{"formula": "In4Te2SeS", "sg": "P3m1", "case": "-0.75% biaxial strain in the (0001) plane", "xc": "HSE06@PBE", "calculated smallest direct gap [eV]": 0.878}
{"formula": "In4GaAlN6", "sg": "Cm", "xc": "HSE06@PBE", "calculated smallest direct gap [eV]": 1.244}
{"formula": "Bi2As2Se3TeS2", "case": "free-standing 2D crystal", "xc": "PBEsol", "calculated smallest direct gap [eV]": 0.591}
{"formula": "h-BN", "sg": "P6_3/mmc", "experimental value": "BN (hexagonal (layered), P63/mmc): smallest direct gap 6.42 eV (film, 300 K, photocurrent excitation spectroscopy)", "xc": "HSE06@PBE", "calculated smallest direct gap [eV]": 4.850}